First-principles data

formula & symmetry & experimental value & functional & B$_0$ [GPa] \\
\hline
Ir$_2$Ni & I4/mmm, No. 139 & - & r²SCAN & 318 \\
AlTaGe & Fdd2, No. 43 & - & r²SCAN & 159 \\
epsilon-Cu3Sn & Pmmn & bulk modulus = 113.8 GPa (ultrasonic pulse-echo) & r²SCAN & 125 \\
Zn4Ta2O9 & P-3c1 & - & r²SCAN & 178 \\